First-principles data

[r²SCAN] ceria (CeO2) in Fm-3m, #225: volume = 13.4 Å^3/atom; vs experiment: volume = 13.20 Å³/atom (diffraction)
[r²SCAN] Sc2CuAgO4 in C2/m, #12: hole effective mass mh* harmonically averaged over directions = 1.368 m_0, mixing enthalpy with respect to P63/mmc ScCuO2 and P63/mmc ScAgO2 = 14.33 meV atom⁻¹